First-principles data

| formula | symmetry | case | method | remark | result | observed |
|---|---|---|---|---|---|---|
| InScO3 | C2/m | - | LDA | doubtful: it includes the strain energy of another functional's geometry | E_form -2.80 eV/atom | - |
| gamma-Li3PO4 | - | biaxially strained by -1% in the (001) plane | PBEsol | - | calculated energy band gap 5.91 eV | unstrained Li3PO4 (Pnma): optical gap = 8.37 eV (single crystal, 78 K, optical absorption edge at K = 100 cm-1) |
| RbCl | Fm-3m | on the lattice of KCl | PBE | - | calculated energy band gap 5.23 eV | unstrained RbCl (NaCl type, Fm-3m): band gap = 8.2 eV |
| CaMgAsBr | Pmm2 | - | PBEsol | - | E_form -1.04 eV/atom | - |
| NaAlSi | P4/nmm | biaxially strained by -0.5% in the (110) plane | PBE | - | length of lattice vector a 4.131 Å; c-axis length 7.312 Å; density 2.078 g cm⁻³; average nearest-neighbor distance 2.754 Å; shortest Si–neighbor distance in the first coordination shell 2.572 Å; distance from silicon to the furthest atom in its first coordination sphere 2.572 Å | unstrained NaAlSi (anti-PbFCl type, P4/nmm): a = 4.122, c = 7.363 Å (single crystal, single-crystal XRD) |
| K2TaNbO6 | P4/mmm | - | r²SCAN | - | atomic volume 12.8 Å³/atom | - |
| BaCaVO4 | I4mm | - | PET-OMat-S (machine-learned potential) | - | atomic volume 14.5 Å³/atom | - |
| CdSbAlS4 | I-4 | - | r²SCAN+D3(BJ) | - | calculated lowest direct band-gap energy E_dir 1.646 eV | - |
| Sr2ScNbO6 | P4/mmm | - | revPBE | doubtful | hole eff. mass (directional harmonic avg.) 1.500 m₀ | - |
| PbBr2 | R-3m | - | rev-vdW-DF2 | - | average electron effective mass 0.43 m₀ | - |
| Al5InGa2Sb2As6 | Pm | - | HSE06@PBE | - | calculated lowest direct band-gap energy E_dir 1.300 eV | - |
| CsCl-type TiCu | - | P4/mmm symmetry prior to optimization | PBEsol | doubtful: the run may have ended in a false, metastable or unconverged electronic or spin state | magnetization M 0.00 μ_B/atom | - |
| AuAg3 | R-3m | - | PET-OMat-S (machine-learned potential) | - | E_form -0.03 eV/atom | - |
| Hf2Zr3Ti3N8 | P2/m | - | SevenNet-l3i5 (machine-learned potential) | - | frequency of the lowest Γ-point optical mode (negative values denote imaginary frequencies) 89.44 cm^-1 | - |
| MgSiAs2 | Pna21 | - | MACE-MPA-0 (machine-learned potential) | - | atomic volume 24.3 Å³/atom | - |
| Mg2SeSO2 | R3m | - | PBEsol | - | E_form -1.21 eV/atom | - |
| Ba4Ti3O10 | Cmce | pressurized to 6 GPa | PBE | - | calculated lowest direct band-gap energy E_dir 1.953 eV | - |
| Eu3Ga2Al3 | P63/mmc | - | PBE+U | - | atomic volume 24.8 Å³/atom | - |
| Pb2FeTaO6 | Fm-3m | ferromagnetic order | r²SCAN | - | maximum local spin moment 3.964 Bohr magnetons | Pb2FeTaO6 (alloy, R3m): ordered moment = 3.08 μB (for Fe, 10 K, neutron powder diffraction) |
| Ga7P3Sb4 | R3m | +2% [0001] uniaxial strain | PBEsol | - | mean lateral strain ε_lat -0.382 % | - |
| SnSiO4 | Cmmm | - | HSE06 | - | calculated lowest direct band-gap energy E_dir 4.012 eV | - |
| CrBO3 | R-3c | - | PBEsol | - | frequency of the lowest Γ-point optical mode (negative values denote imaginary frequencies) 265.1 cm^-1 | - |
| Sc2AlN3 | C2/c | - | PBEsol | - | shortest Al–neighbor distance in the first coordination shell 2.088 Å; distance from aluminum to the furthest atom in its first coordination sphere 2.212 Å | - |
| FeNiP2Br2 | Pm | biaxially strained by -1.2% in the (001) plane | PBEsol | - | distance from phosphorus to the furthest atom in its first coordination sphere 2.212 Å; ε⊥ (normal to the (001) plane) 0.705 % | - |